Within BLYP, a Sc_Sr center in tetragonal strontium hafnium oxide [I4/mcm] (sublattice concentration 1/6) is found to have a net spin moment of the cell of 0.998 μB and a largest spin moment on one atom of 0.730 μB.

Within HISS, a (001)-oriented BrClPb surface [Pnma] (13.7-Å-thick slab) is found to have an ionization potential of 7.71 eV.

Within LDA, a neutral Cu-on-Al antisite (next to 10 Al, 1 Cu and 1 Mo) in MoCuAl10 [P-1] (36-atom cell) is found to have a density of states within about 0.4 eV of the Fermi level of 0.470 states/eV per atom.

a (010)-oriented Ag3F2Se surface [Immm] (7.7-Å-thick slab) was studied in r2SCAN, where its surface energy equals 0.37 J/m².

Ag3Cu7 [P4/mmm] was studied in EAM (force field) (remark: doubtful: it relaxed to a cell whose proportions differ from the given one's by over 8%), where its bulk modulus equals 136 GPa.

Within r2SCAN, hexagonal diamond elemental silicon is found to have a lattice constant a of 3.832 Å and a lattice constant c of 6.342 Å. Experimentally, it has a = 3.8, c = 6.28 Å (Si(IV), hexagonal hP4, 293 K, metastable phase).

NiAs-type MgTe [P63/mmc] was studied in PBEsol, where its volume equals 25.8 Å³ per atom. When MgTe (P63mc) is measured, the volume is 32.42 Å³/atom (diffraction).

Within HSE06, a Si_C center (site 2 of 2) in C3N4Ti8 [C2/m] (sublattice concentration 1/6) is found to have a substitution energy of 4.57 eV.